{"formula": "TiAu2Al", "sg": "P4/mmm", "xc": "HSE06 hybrid DFT", "electronic DOS in a window of about ±0.2 eV centered on the Fermi energy [states/eV per atom]": 0.376, "near-EF spin polarization [%]": 10.32, "largest local spin magnetic moment μ_spin [μB]": 0.957}
{"formula": "HfZrSbP", "sg": "P6̄m2", "case": "with the lattice vectors of HfZrAsP", "xc": "rSCAN", "electronic DOS in a window of about ±0.2 eV centered on the Fermi energy [states/eV per atom]": 0.206}
{"formula": "Co₅Ni₃", "sg": "Cmmm", "xc": "SCAN+rVV10", "remark": "doubtful: the run may have ended in a false, metastable or unconverged electronic or spin state", "electronic DOS in a window of about ±0.2 eV centered on the Fermi energy [states/eV per atom]": 0.799, "near-EF spin polarization [%]": -67.22, "largest local spin magnetic moment μ_spin [μB]": 1.969}
{"formula": "Ti₄ZrSiN₂", "sg": "P6̄m2", "xc": "GGA-PBEsol", "electronic DOS in a window of about ±0.2 eV centered on the Fermi energy [states/eV per atom]": 0.686}
{"formula": "Sc₆PtTe₂", "sg": "P6̄2m", "xc": "GGA-PBEsol", "electronic DOS in a window of about ±0.2 eV centered on the Fermi energy [states/eV per atom]": 1.212, "G_Hill [GPa]": 31.39, "Young's modulus (Voigt–Reuss–Hill average) [GPa]": 83.62, "stiffness matrix element C11 [GPa]": 117.9, "stiffness matrix element C12 [GPa]": 86.24, "stiffness matrix element C13 [GPa]": 55.74}
{"formula": "ordered Zr₀.₅Ti₀.₅Te₂", "sg": "P2/m", "xc": "r2SCAN+rVV10", "remark": "doubtful: the average over energy may be far from the value at the Fermi level itself, and can even change the other way", "electronic DOS in a window of about ±0.2 eV centered on the Fermi energy [states/eV per atom]": 0.306}
{"formula": "SnZr₂Se₃Te₂S", "sg": "Cm", "xc": "r2SCAN+D3(BJ)", "electronic DOS in a window of about ±0.2 eV centered on the Fermi energy [states/eV per atom]": 0.214}
{"formula": "BaPtCdGa₂", "sg": "I4̄m2", "xc": "BLYP", "electronic DOS in a window of about ±0.2 eV centered on the Fermi energy [states/eV per atom]": 0.533}
{"formula": "C54 TiSi₂", "sg": "Fddd", "xc": "BLYP", "electronic DOS in a window of about ±0.2 eV centered on the Fermi energy [states/eV per atom]": 0.394}
{"formula": "W4IrPt3", "sg": "Fmm2", "case": "+0.8% uniaxial strain along [010]", "xc": "r2SCAN meta-GGA", "electronic DOS in a window of about ±0.2 eV centered on the Fermi energy [states/eV per atom]": 0.510, "energy difference ΔE with respect to the unstrained lattice [meV per atom]": 1.695, "tension-positive uniaxial stress [GPa]": 4.413}
{"formula": "RuIrNi₂Al₄", "sg": "Pmm2", "xc": "DFT-LDA", "electronic DOS in a window of about ±0.2 eV centered on the Fermi energy [states/eV per atom]": 0.441}
{"formula": "Hf₄RuN₄", "sg": "I4/m", "xc": "GGA-PBEsol", "electronic DOS in a window of about ±0.2 eV centered on the Fermi energy [states/eV per atom]": 0.435}
{"formula": "Ge₂Te₃", "sg": "P3̄1m", "case": "uniaxial ε_[0001] = +1.5%, ε⊥ = 0", "xc": "r2SCAN+rVV10", "electronic DOS in a window of about ±0.2 eV centered on the Fermi energy [states/eV per atom]": 0.368, "energy difference ΔE with respect to the unstrained lattice [meV per atom]": 0.552, "tension-positive uniaxial stress [GPa]": 0.454}
{"formula": "Cd₆Au", "sg": "R3̄", "case": "with the lattice vectors of Cd₆Cu", "xc": "HSE06 hybrid DFT", "electronic DOS in a window of about ±0.2 eV centered on the Fermi energy [states/eV per atom]": 0.284}
{"formula": "TaZnAl₂", "sg": "I4/mmm", "xc": "WC", "electronic DOS in a window of about ±0.2 eV centered on the Fermi energy [states/eV per atom]": 0.409, "average vF [10⁵ m/s]": 4.726, "G_Hill [GPa]": 92.25, "Young's modulus (Voigt–Reuss–Hill average) [GPa]": 226.2, "stiffness matrix element C11 [GPa]": 216.6, "stiffness matrix element C12 [GPa]": 138.1}
{"formula": "Ti₃VCrN₅", "sg": "R3m", "case": "(0001) biaxial strain, ε = +1%", "xc": "GGA-PBEsol", "electronic DOS in a window of about ±0.2 eV centered on the Fermi energy [states/eV per atom]": 0.492, "near-EF spin polarization [%]": -0.22, "largest local spin magnetic moment μ_spin [μB]": 1.896, "energy difference ΔE with respect to the unstrained lattice [meV per atom]": 3.148, "average in-plane normal stress (+ tensile, − compressive) [GPa]": 5.554}
{"formula": "NiFe", "sg": "P4₂/mmc", "case": "starting symmetry: Pmmm", "xc": "r2SCAN meta-GGA", "electronic DOS in a window of about ±0.2 eV centered on the Fermi energy [states/eV per atom]": 0.549, "near-EF spin polarization [%]": -49.85, "largest local spin magnetic moment μ_spin [μB]": 3.022, "relative total energy (P42/mmc phase taken as zero) [meV per atom]": -1.32, "measured": "NiFe (alloy, Fm-3m): ordered moment = 2.6 μB (for Fe, neutron diffuse scattering)"}
{"formula": "Co2FeNi3", "sg": "P4/mmm", "xc": "r2SCAN meta-GGA", "electronic DOS in a window of about ±0.2 eV centered on the Fermi energy [states/eV per atom]": 0.651, "near-EF spin polarization [%]": -62.04, "largest local spin magnetic moment μ_spin [μB]": 2.866}
{"formula": "C40 VSi₂", "case": "ε_biax = +1% in the (112̄0) plane, all other strains zero", "xc": "GGA-PBEsol", "electronic DOS in a window of about ±0.2 eV centered on the Fermi energy [states/eV per atom]": 0.602, "energy difference ΔE with respect to the unstrained lattice [meV per atom]": 3.896, "average in-plane normal stress (+ tensile, − compressive) [GPa]": 4.834}
{"formula": "Au₈Ag", "sg": "I4/mmm", "case": "+0.5% strain applied along the [110] axis", "xc": "HISS", "remark": "doubtful", "electronic DOS in a window of about ±0.2 eV centered on the Fermi energy [states/eV per atom]": 0.225}
{"formula": "Mo3GeSi5", "sg": "I4mm", "xc": "SCAN", "electronic DOS in a window of about ±0.2 eV centered on the Fermi energy [states/eV per atom]": 0.069}
{"formula": "LaRu₂Zn₂C", "sg": "P4/mmm", "xc": "r2SCAN+SOC", "electronic DOS in a window of about ±0.2 eV centered on the Fermi energy [states/eV per atom]": 0.465}
{"formula": "TaV3Ni4", "sg": "Pmm2", "xc": "MS0", "electronic DOS in a window of about ±0.2 eV centered on the Fermi energy [states/eV per atom]": 0.689}
{"formula": "B2 RhAl", "case": "(110) biaxial strain, ε = -1%", "xc": "TASK", "electronic DOS in a window of about ±0.2 eV centered on the Fermi energy [states/eV per atom]": 0.252, "average vF [10⁵ m/s]": 6.286}